Computed values

At the GGA-PBEsol level, Ge4S2SeTe (space group P21/m) shows a volume of 21.6 Å³ per atom.
According to GGA-PBEsol, NbPd3 (space group Pmmn) has a volume of 15.0 Å³ per atom. As measured, NbPd3 (I4/mmm) has a volume of 14.90 Å³/atom (diffraction).
At the GGA-PBEsol level, RhSbO4 (space group I41md) shows a volume of 11.2 Å³ per atom.
At the HSE level, ordered Ta0.5Nb0.5Pd5Ag2 (space group Cmmm) shows a volume of 15.7 Å³ per atom.
According to PET-OMAD-S (machine-learned potential), Y2SbTe (space group P4/mmm) has a volume of 28.2 Å³ per atom.
At the PET-MAD-S 1.6 (machine-learned potential) level, AuCu2Zn (space group F222) shows a volume of 13.5 Å³ per atom.
According to PET-OMat-S (machine-learned potential), RbAgH2Br4 (space group I222) has a volume of 30.2 Å³ per atom.
According to PET-OMat-S (machine-learned potential), Hf3Ru4In (space group C2/m) has a volume of 16.9 Å³ per atom.
At the r²SCAN level, Nb5Al3 (space group I4/mcm) shows a volume of 17.2 Å³ per atom.
According to HSE, FrMnBr3 (space group P63/mmc) (remark: not the ground state) has a volume of 35.4 Å³ per atom.
According to r²SCAN, ordered BeSn0.5Si0.5As2 (space group I-4) has a volume of 20.6 Å³ per atom.
According to GGA-PBEsol, Ru4CoAl5 (space group P4/mmm) has a volume of 12.8 Å³ per atom.
According to GGA-PBEsol, Ta4CoP (space group P4/mcc) has a volume of 15.2 Å³ per atom.
At the r²SCAN level, Cs6K4CuAgSb4 (space group P2/m) shows a volume of 41.1 Å³ per atom.
According to MACE-MPA-0 (machine-learned potential), NdCoSb2 (space group P4/nmm) has a volume of 23.6 Å³ per atom.
According to r²SCAN, LaTiSnO6 (space group I-4) has a volume of 13.6 Å³ per atom.
At the r²SCAN level, V3Ru (space group Cmcm) shows a volume of 13.2 Å³ per atom.
At the r²SCAN level, CuNiO2 (space group I4122) shows a volume of 10.2 Å³ per atom.
At the GGA-PBEsol level, TiCo5Al4 (space group P4/mmm) shows a volume of 11.6 Å³ per atom.
At the r2SCAN+rVV10 level, HfNi6Zn (space group P-6m2) shows a volume of 11.7 Å³ per atom.
At the PET-OMat-S (machine-learned potential) level, Fe2Al (space group I4/mmm) shows a volume of 12.1 Å³ per atom.
According to PET-OMat-S (machine-learned potential), RuCo5Ni (space group R3m) has a volume of 11.4 Å³ per atom.
According to r²SCAN, La2PtGa (space group P21/m) has a volume of 26.9 Å³ per atom.
According to HSE, Al5Ga3P4As4 (space group P1) has a volume of 17.4 Å³ per atom.